{"compound": "CaYLi2Sn2", "space_group": "P-3m1", "method": "hybrid DFT (HSE06)", "density of states within about 0.2 eV of the Fermi energy [states/eV per atom]": 0.365}
{"compound": "C8H8ClNO6", "space_group": "P-1, triclinic", "system": "at 4 GPa", "experimental value": "C8H8ClNO6 (P-1) at ambient pressure: volume = 10.37 Å³/atom (223 K, diffraction)", "method": "r2SCAN+D3(BJ)", "V/N [Å3/atom]": 8.4}
{"compound": "RbScTe2", "space_group": "P63/mmc", "method": "hybrid DFT (HSE06)", "electron effective mass m* [mₑ]": 0.58}
{"compound": "zinc orthogermanate", "space_group": "I-42d, tetragonal", "system": "at 2.5 GPa", "experimental value": "Zn2GeO4 (R-3) at ambient pressure: volume = 13.41 Å³/atom (diffraction)", "method": "SevenNet-l3i5 (machine-learned potential)", "V/N [Å3/atom]": 12.3}